formula, space group, system, theory, remark, result, lab value
double perovskite TiZnLa2O6, -, "(010) surface plane, 5.6 Å thick film", r²SCAN+rVV10, -, computed band gap E_g 3.62 eV, "bulk TiZnLa2O6 (P21/c): band gap 3.9 eV (powder, diffuse reflectance)"
wurtzite-derived Mg2PN3, -, "Se dopant on a P site, 1 out of 6", r²SCAN+rVV10, -, computed largest gap near E_F 1.555 eV; computed E_gap (HOMO-LUMO) 0.941 eV, "undoped Mg2PN3 (Cmc21): band gap 5.3 eV (powder, N K-edge X-ray emission and absorption spectroscopy)"
4Hb-TaS2, P63/mmc, "Sn substituting for Ta (site 2 of 2), 1 in 12", rVV10, -, substitution energy E_sub 3.94 eV, -
ZnCaAsCl, R-3m, "freestanding sheet, 2-layer stack", HSE06+D3, -, computed band gap E_g 1.80 eV, -
ScLaO3, P-6m2, "(11-20) surface plane, 11.9 Å thick film", DFT-PBEsol, -, E_surf 1.65 J/m^2, -
Pd4MnTi3, P4/mmm, "(110) surface plane, 4.4 Å thick film", PBEsol+DMFT, -, highest long-lived on-site d-electron moment in the paramagnetic (PM) phase 1.134 Bohr magnetons; largest instantaneous d-shell moment m_inst 2.341 Bohr magnetons; mass enhancement m*/m 1.500, -
MgZnSiO4, P2/m, -, DFT-PBEsol, -, static dielectric constant ε_0 15.5, -
Cu2YCa2, P4/mbm, "neutral interstitial O atom, vs. pure elements, 30 atoms/cell", vdW-DF-C09, doubtful: it includes the strain energy of another functional's geometry, E_f -6.42 eV, -
NiRuMoW, Pmmm, -, N12, -, density of electronic states g(E) within roughly 0.4 eV on either side of the Fermi level 0.681 states/eV per atom, -
Hf2PdAu3, P4mm, "(110) surface, 9.9 Å film", HISS, -, density of electronic states g(E) within roughly 0.2 eV on either side of the Fermi level 0.359 states/eV per atom, -
chalcopyrite InCuSe2, -, -, DFT (r2SCAN), -, a-axis lattice constant 5.810 Å; c-axis lattice parameter 11.66 Å, "a = 5.78, c = 11.62 Å"
ZnRuTi2, P4/mmm, "neutral interstitial H atom, 32-site supercell", WC, -, density of electronic states g(E) within roughly 0.4 eV on either side of the Fermi level 0.580 states/eV per atom, -
ScLa3O6, Amm2, "(010) surface plane, 9.3 Å thick film", HSE12s+SOC, doubtful: it includes the strain energy of another functional's geometry, E_surf 1.52 J/m^2, -
A15 Mo3Ge, -, "Sr dopant on a Mo site, 1 out of 24", DFT (r2SCAN), -, density of electronic states g(E) within roughly 0.4 eV on either side of the Fermi level 0.494 states/eV per atom, -
SnGeSSe, Pm, "neutral S monovacancy (site 4 of 4), vs. pure elements, 32 atoms/cell", DFT (LDA), doubtful, E_f 1.94 eV, -
Cd2Cu2Cs2SeS3, Cm, -, r²SCAN+rVV10, doubtful: the cell and its end members may not have kept one structure, ΔH_mix relative to CsCuCdSe2 (Cmme) and CsCuCdS2 (Cmme) 1.688 meV/atom, -
NiZn2O4, Imma, "neutral Zn vacancy (6-fold site), 28-atom cell, from the pure elements", DFT (LDA), doubtful: it includes the strain energy of another functional's geometry, E_f 5.43 eV, -
Ga3Cu4AgCa2, C222, -, DFT (r2SCAN), -, a-axis lattice constant 5.840 Å; lattice parameter b 5.854 Å; c-axis lattice parameter 10.42 Å, -
ordered Hf0.5Ti0.5Si2, Pmma, "(100) surface plane, 9.0 Å thick film", DFT-PBEsol, -, work function 4.46 eV, -
B4PAsSb2, Pmm2, "N dopant on an As site, 1 out of 8", PET-OMAD-S (machine-learned potential), -, substitution energy E_sub 1.02 eV, -
BaSrAl4O8, P1, -, DFT (LDA), doubtful: the cell and its end members may not have kept one structure, ΔH_mix relative to SrAl2O4 (C2) and BaAl2O4 (C2) 7.760 meV/atom, -
YLaSbO2, I4mm, "(100) surface plane, 9.8 Å thick film", DFT (r2SCAN), doubtful, work function 2.69 eV, -
MoRhCo2, P3m1, -, SevenNet-l3i5 (machine-learned potential), -, G_VRH 64.18 GPa; VRH Young's modulus 177.5 GPa; elastic constant C11 392.1 GPa; elastic constant C12 267.7 GPa; elastic constant C13 143.7 GPa; elastic constant C33 395.3 GPa, -
Mo2Ta2C3, C2/m, "(010) surface plane, 7.7 Å thick film", mBEEF, -, computed band gap E_g 0.00 eV, -
BaAg2HfSe4, I222, "(001) surface, 8.5 Å film", DFT-PBEsol, -, CBM depth below vacuum 4.00 eV, -
GaAg2CaS4, I-42m, "P dopant on a S site, 1 out of 16", DFT (r2SCAN), -, a-axis lattice constant 6.849 Å; c-axis lattice parameter 7.130 Å; average distance from the impurity site to the 3 nearest atoms 2.418 Å; relative change in volume per atom 0.013 %, -
TaCuZn2, P4/mmm, "(110) surface, 3.9 Å film", DFT (r2SCAN), -, density of electronic states g(E) within roughly 0.2 eV on either side of the Fermi level 0.493 states/eV per atom, -
NiInO3, Pnma, "(001) surface plane, 10.2 Å thick film", DFT (r2SCAN), -, net magnetization 0.20 μ_B/atom, -
Mg6Ba2Ge3, P31m, "Ga dopant on a Ge site, 1 out of 9", DFT (r2SCAN), -, a-axis lattice constant 8.510 Å; c-axis lattice parameter 4.638 Å; average distance from the impurity site to the 5 nearest atoms 2.811 Å; relative change in volume per atom 0.521 %, -
HfCu2P2, P-3m1, "Ta dopant on a Hf site, 1 out of 6", HSEsol, -, density of electronic states g(E) within roughly 0.4 eV on either side of the Fermi level 0.168 states/eV per atom, -
ordered CoIn0.2Al0.8, P4/mmm, -, DFT (r2SCAN), -, density of electronic states g(E) within roughly 0.2 eV on either side of the Fermi level 0.398 states/eV per atom, -
Ga2Au2Sb, P6_3/mmc, "(0001) surface plane, 12.8 Å thick film", DFT (r2SCAN), -, mean nearest-neighbour (NN) spacing 2.664 Å; film thickness (nucleus to nucleus) 11.24 Å; minimum nearest-neighbour distance 2.607 Å, -